Computed values

KY2CuSe4 (Cmcm), elements: metals by r²SCAN+rVV10 → lowest antisite pair formation energy 1.95 eV
rhombohedral La2O3 (#167) by r²SCAN+rVV10 → atomic volume 17.4 Å³ per atom [lab value: La2O3 (Ia-3): volume = 18.62 Å³/atom (diffraction)]
rhombohedral SiB6CP6 (#160) by r²SCAN+rVV10 → shear elastic modulus 174 GPa, Young's modulus E 393 GPa
orthorhombic Cs2Zn3S4 (#72) by HSE06 → calculated band gap 3.99 eV
monoclinic MgBeSi2N4 (#7), (010) surface by r2SCAN → surface energy 2.28 J m-2
orthorhombic CrAlSi (#43) by r2SCAN → net magnetic moment μ 0.33 μB/atom
tetragonal Mo31Rh5Al4 (#123) by r2SCAN → crystal density 9.83 g/cc, decomposition energy ΔE_d (compound minus competing phases) 45 meV per atom, crystal binding energy relative to isolated atoms 5.60 eV atom⁻¹, electronic DOS g(E_F) 0.59 per eV per atom
tetragonal CuAl3PN5 (#113) by r²SCAN+rVV10 → atomic volume 10.0 Å³ per atom
rock-salt BeO by r2SCAN → shear elastic modulus 159 GPa, Young's modulus E 397 GPa [lab value: BeO (phase not stated): Young's modulus = 345 GPa (substrate ceramic with traces of glass); BeO (wurtzite, P63mc): shear modulus = 165.33 GPa (298 K, Hill average of single-crystal elastic constants, ultrasonic pulse)]
Mg9Co3Ga4O9 (P4/mmm) by r2SCAN → atomic volume 10.3 Å³ per atom
tetragonal Na2ThBr4Cl2 (#136) by HSE06 → calculated band gap 5.26 eV
rhombohedral Pb2Mo3O8 (#160) by HSE06 → calculated minimum direct energy gap 2.18 eV
monoclinic Pd2Pt4Au3 (#12) by r2SCAN → E_f -0.03 eV atom⁻¹
rhombohedral Tl2Pb2Te3 (#166) by r2SCAN → crystal density 8.04 g/cc, decomposition energy ΔE_d (compound minus competing phases) 9 meV per atom, crystal binding energy relative to isolated atoms 2.81 eV atom⁻¹
trigonal Ni18Co5O24 (#164) by r²SCAN+U → atomic volume 9.3 Å³ per atom
monoclinic LiLa2YTa2O8F4 (#13) by r2SCAN → atomic volume 13.2 Å³ per atom